{"formula": "Ge4S3Te", "sg": "Amm2, no. 38", "xc": "PBEsol", "remark": "without LO-TO splitting", "highest zone-center phonon [cm-1]": 250}
{"formula": "Ga2NiHf", "sg": "Cmcm, no. 63", "xc": "SevenNet-0 (machine-learned potential)", "lowest optical phonon at the zone centre (negative if imaginary) [cm⁻¹]": 52.79}
{"formula": "Co8WMoTa2", "sg": "P-4m2, no. 115", "xc": "SevenNet-0 (machine-learned potential)", "elastic constant C44 [GPa]": 75.72, "Poisson's ratio (Hill average)": 0.372, "longitudinal speed of sound in a polycrystal [km/s]": 5.034, "transverse speed of sound in a polycrystal [km/s]": 2.269, "elastic Debye temperature [K]": 329.0}
{"formula": "SnCdK2I6", "sg": "R3, no. 146", "xc": "HSE06", "calculated smallest direct gap [eV]": 2.356, "hole mass (harmonic mean over directions) [m_e]": 0.725}
{"formula": "In4NSb3", "sg": "R3m", "case": "at 4.5 GPa", "xc": "PBEsol", "volume [Å³/atom]": 27}
{"formula": "AlPbZnZr", "sg": "Pmmm, no. 47", "xc": "HSE06", "remark": "doubtful", "mean Fermi velocity [10⁵ m/s]": 7.685}
{"formula": "Zn4Pb6Se2TeS7", "sg": "Pm, no. 6", "xc": "PET-OMat-S (machine-learned potential)", "volume [Å³/atom]": 26}
{"formula": "AlFe4Co8Si3", "sg": "Pm-3m, no. 221", "case": "+3% (001) biaxial strain", "xc": "TASK", "magnetic moment [μB/atom]": 1.4}
{"formula": "SnAlFe14", "sg": "Cmmm, no. 65", "xc": "HSE12", "density of states within about 0.4 eV of the Fermi level [states/eV per atom]": 0.256, "spin polarisation near the Fermi level [%]": -25.42, "largest spin moment on one atom [μB]": 3.131}
{"formula": "AlGa4N2As3", "sg": "R3m, no. 160", "xc": "PBEsol", "volume [Å³/atom]": 18}
{"formula": "CaMoO4", "sg": "I41/a", "case": "at 16 GPa", "xc": "PET-OMat-S (machine-learned potential)", "volume [Å³/atom]": 12, "expt.": "CaMoO4 (I41/a) at ambient pressure: volume 12.99 Å³/atom (298 K, diffraction)"}
{"formula": "AuW4GeC2", "sg": "P-6m2, no. 187", "xc": "r2SCAN", "bulk modulus [GPa]": 253}
{"formula": "ZnBe4Se5", "sg": "I-4m2, no. 119", "xc": "GFN1-xTB (tight binding)", "lowest optical phonon at the zone centre (negative if imaginary) [cm⁻¹]": 72.96}
{"formula": "LiNi5P", "sg": "P4/mmm, no. 123", "case": "uniaxially strained by +4.5% along [110]", "xc": "LDA", "density of states within about 0.2 eV of the Fermi level [states/eV per atom]": 1.175, "largest spin moment on one atom [μB]": 0.000}
{"formula": "Sn7In2", "sg": "P-31m, no. 162", "xc": "MACE-MPA-0 (machine-learned potential)", "volume [Å³/atom]": 28}
{"formula": "In2NiIr2CrTi2", "sg": "P-4m2, no. 115", "xc": "r2SCAN", "remark": "doubtful", "volume [Å³/atom]": 16}